K3Ag2Zr4F23 (P21/c): calculated and measured properties

### Volume
| source | value | notes |
|---|---|---|
| r2SCAN | 13.91 Å³/atom | calculated |
| lab | 13.86 Å³/atom | diffraction |